First-principles data

compound	symmetry	system	observed	theory	remark	theoretical Eg [eV]
Cu2SiS3	Cmc21	(110) facet, thickness t = 10.9 Å	bulk Cu2SiS3 (phase not stated): band gap 2.56 eV	r2SCAN+D4	-	1.54
In8N4P2SbAs	Cm	-	-	PBEsol	-	0.00
VSn3SSe7	Pm	-	-	HSE06+D3(BJ)	doubtful: the run may have ended in a false, metastable or unconverged electronic or spin state	0.26
PtAu3	-	(11-20)-oriented slab, approx. thickness: 7 Å, orientation: {110} (parent cubic basis), substitution: Pd for outermost Au	-	HSE06	-	0.00
Ga3AlP3Sb	R3m	(11-20) facet, thickness t = 6.0 Å	-	HSE06	-	0.80
Ni3AgAl4	Im-3m	-	-	HSE03	-	0.00
Rh4PdAl5	P4/mmm	(110) facet, thickness t = 6.3 Å	-	r2SCAN	-	0.00
Sc2CuGa2	C2/m	(010) facet, thickness t = 4.1 Å	-	r2SCAN	-	0.00
HfPtZn	Cmcm	-	-	SG4	-	0.00
Li2UN2	P-3m1	(11-20) facet, thickness t = 3.4 Å	-	HSE06	doubtful	0.32
WPt5Cu4	P4/mmm	(110) surface, 3.9 Å film	-	HISS	-	0.00
NaLiWO4	R3	-	-	HSE06	-	6.55
MgCN2 (magnesium cyanamide)	R-3m	-	-	HSE06	-	5.15
Ir2NiGe4	C2/m	(001) facet, thickness t = 11.1 Å	-	PBEsol	-	0.00
CsVSe2	C2/c	(001) facet, thickness t = 10.6 Å	-	HSE06	doubtful: the run may have ended in a false, metastable or unconverged electronic or spin state	1.48
ZrTiO4 (zirconium titanate)	P-421m	-	ZrTiO4 (alloy, Pbcn): band gap 3.65 eV (diffuse reflectance at room temperature)	GW (G0W0@r2SCAN)	-	3.93